Calculated properties

At the DFT-LDA level, ZnCa3O in Pm-3m shows a K_0 of 53 GPa.

At the r2SCAN meta-GGA level, In3Y9O2 in P-3m1 shows a ΔE_f of -1.23 eV per atom.

At the SevenNet-0 (machine-learned potential) level, NbCo8 in I4/mmm shows an elastic stiffness constant C44 of 92.40 GPa, a polycrystalline Poisson's ratio ν (Hill average) of 0.342, a speed of sound (longitudinal, polycrystalline) of 5.301 km s⁻¹, an aggregate shear-wave velocity V_S of 2.599 km s⁻¹ and an elastic-constant Debye temperature T_D of 385.8 K.

According to optB88-vdW, ScNb2O6 in P-1 has a calculated energy band gap of 0.00 eV.

At the rVV10 level, C12H10Cl2HgN2O4 in P-1 (-4.5% biaxial strain in the (001) plane, other dimensions held) shows an average electron effective mass of 4.07 m_0.

At the PET-MAD-S 1.6 (machine-learned potential) level, Ag2CaGeS4 in I-42m (remark: without LO-TO splitting) shows a highest Γ-point phonon frequency of 378 cm-1.

According to EAM (force field), Pd2Ni9Fe in P4/mmm has a G_VRH of 64.71 GPa, a Hill Young's modulus E_H of 170.8 GPa, an elastic stiffness constant C11 of 208.3 GPa, an elastic stiffness constant C12 of 133.4 GPa, an elastic stiffness constant C13 of 135.9 GPa and an elastic stiffness constant C33 of 196.7 GPa.

According to MACE-MPA-0 (machine-learned potential), IrLiCsCl6 in P312 has a volume of 32.5 Å^3/atom.

According to GGA-PBEsol, Pb3GeO5 in P-43m has a hole conductivity effective mass (directional harmonic mean) of 0.708 m_0.

At the PBEsol+SOC level, Ag2U in Cmcm shows a net magnetic moment μ of 0.93 μ_B/atom.

At the r2SCAN meta-GGA level, TiSc2N3 in P-3m1 (on the lattice of Sc2HfN3) shows an average nearest-neighbour interatomic distance of 2.236 Å and an average nearest-neighbor distance at the 6-coordinate Ti site of 2.202 Å.

According to r2SCAN meta-GGA, Hf3C2Sb in P6_3/mmc (-1.5% biaxial strain in the (0001) plane) has a lattice parameter along the a axis of 3.311 Å, a lattice parameter c of 19.33 Å, a theoretical density of 12.33 g/cm3, an average nearest-neighbour interatomic distance of 2.380 Å, a shortest Hf–neighbor distance in the first coordination shell of 2.234 Å and a longest Hf bond length in the first coordination shell of 2.353 Å.

According to r2SCAN meta-GGA, Co2Cr in Cm (remark: doubtful) has a net magnetic moment μ of 0.55 μ_B/atom.

Measurements on WSSe (alloy, P63/mmc) find an optical gap of 1.77 eV (1 layer, micro-photoluminescence peak). According to DFT-LDA, WSSe in P-6m2 (-1% biaxial strain in the (0001) plane) has a calculated minimum direct band gap of 1.028 eV.

At the GGA-PBEsol level, BaSrSbBr in R3m (remark: doubtful) shows an ε(0) of 15.5.

Measurements on HfS2 (phase not stated) find a band gap of 1.96 eV (single crystal, 298 K, indirect, E perpendicular to c, optical transmission). According to HSE06+D3, HfS2 in P6_3/mmc has a calculated energy band gap of 1.10 eV.